| Crystal | Space group | Case | Functional | Remark | Result | expt. |
|---|---|---|---|---|---|---|
| I-Cu2WS4 | I-42m | - | r2SCAN+rVV10 | - | lowest zone-center optical phonon frequency (negative if imaginary) 97.52 cm⁻¹ | - |
| GaIn5Se3S3 | P3m1, No. 156 | (0001) in-plane biaxial strain of +2.25%, no out-of-plane cell relaxation | r2SCAN+rVV10 | - | computed direct band gap 0.626 eV | - |
| SnS2 | R-3m | +4.5% uniaxial strain along [1-100] | rVV10 | without LO-TO splitting | highest-frequency Γ mode without LO–TO splitting 318 cm⁻¹ | unstrained SnS2 (P-3m1): highest zone-centre phonon = 339 cm⁻¹ (single crystal, room-temperature far-infrared reflectivity) |
| cubic InP | F-43m, No. 216 | ε_biax = +2% in the (110) plane | HSE06 hybrid DFT | - | cell volume per atom 26.4 Å³ per atom | unstrained InP (F-43m): volume = 25.03 Å³/atom (diffraction) |
| Ta2WSiC4 | P3m1 | - | OFR2 | - | formation energy 0.11 eV atom⁻¹ | - |
| ZrKO3 | C2/m, No. 12 | - | r2SCAN-L | doubtful | conduction-band effective mass 1.14 m0 | - |
| Cd2SrBr5Cl | Cm, No. 8 | - | AM05 | - | conduction-band effective mass 0.39 m0 | - |
| Rh3Ru | Cmmm, No. 65 | - | GGA-PBEsol | - | intrinsic resistivity at 300 K 6.7 uOhm cm | - |
| delta′-NbN | P63/mmc, No. 194 | uniaxial [1-100] strain of +1.5% | WC+SOC | - | computed bandgap energy 0.00 eV | unstrained NbN (δ, cubic, Fm-3m): band gap = 0 eV (a metal, no gap) |
| CuNi2PdSc4 | R-3m, No. 166 | +4.5% [0001]/[1-100] shear strain | r2SCAN+SOC | - | electronic density of states near the Fermi level (within about 0.2 eV) 0.636 states/eV per atom; strain energy 5.092 meV per atom; shear stress 2.150 GPa | - |
| TiMo2Al9 | Fmmm | - | EAM (force field) | doubtful: it relaxed to a cell whose proportions differ from the given one's by over 8%; without LO-TO splitting | highest-frequency Γ mode without LO–TO splitting 287 cm⁻¹ | - |
| Zn3SrO4 | Pm-3m, No. 221 | - | OFR2 | - | formation energy -1.48 eV atom⁻¹ | - |